Computed values

compound, space group, system, theory, remark, result, lab value
marcasite FeS₂, Pnnm, +0.75% biaxial strain parallel to (001), r²SCAN, -, lattice constant a 4.461 Å; lattice constant b 5.442 Å; lattice constant c 3.369 Å; density 4.872 g/cm³; mean distance to the nearest neighbour 2.226 Å; shortest distance from S to its first shell of neighbours 2.217 Å, "FeS2 (marcasite, Pnnm): a = 4.447, b = 5.429, c = 3.385 Å (single crystal, 160 K, Pnnm setting, single-crystal X-ray diffraction, on the paper's own axes); unstrained FeS2 (marcasite, Pnnm): density = 4.887 g/cm³ (printed as specific gravity)"
cubic Rb₃InH₆, Fm3̄m, -, r²SCAN, without LO-TO splitting, highest zone-center phonon frequency 1482 cm⁻¹, -
rock-salt ZrC, Fm-3m, +1% uniaxial strain along [111], PBEsol, -, volume 13 Å³ per atom, "unstrained ZrC (Fm-3m): volume = 12.98 Å³/atom (298 K, diffraction)"
monoclinic Li₂MgSnSe₂Te₂, C2, -, PBEsol, -, theoretical smallest direct gap 1.210 eV, -
monoclinic Ca₃MnC₄, C2/m, -, PBEsol+SOC, -, net magnetic moment 0.3 μB per atom, -
tetragonal ordered BaSe₀.₇₅Te₀.₂₅, I4/mmm, uniaxial [110] strain of -0.5%, r²SCAN, -, mean transverse strain 0.145 %, -
Ag2AuCoO4, Pm, -, r2SCANh, doubtful: it relaxed to a cell whose proportions differ from the given one's by over 8%, largest spin moment on one atom 1.716 μB, -
tetragonal AgAlSnTe₄, I4̄, -, MACE-MPA-0 (machine-learned potential), -, bulk modulus 25 GPa, -
orthorhombic MgTi₂O₄, Cmcm, -, r²SCAN, -, volume 10 Å³ per atom, -
cubic perovskite CsCdCl₃, -, +1.5% biaxial strain parallel to (001), PBEsol, -, lowest optical phonon at the zone centre (negative if imaginary) 46.74 cm⁻¹, -
trigonal Pb₂CdS₂Se, P3̄m1, -, PET-OMat-S (machine-learned potential), -, bulk modulus 54 GPa, -
hexagonal Ti₂Nb₃N₅, P6̄m2, -, HSE06, -, density of states within about 0.2 eV of the Fermi level 0.105 states/eV per atom; spin polarisation near the Fermi level -73.86 %; largest spin moment on one atom 0.625 μB, -
KNaSnF6, P312, -, PBEsol, -, formation energy -2.7 eV per atom, -
tetragonal SrRhNiGa₂, I4̄m2, -, TM, -, density of states within about 0.2 eV of the Fermi level 0.408 states/eV per atom, -
hexagonal MoN₂, P6₃/mmc, uniaxial [112̄0] strain of -2.4%, r²SCAN, without LO-TO splitting, highest zone-center phonon frequency 1135 cm⁻¹, -
LiMgHgAs, F-43m, -, HSE06, -, theoretical smallest direct gap 0.225 eV, -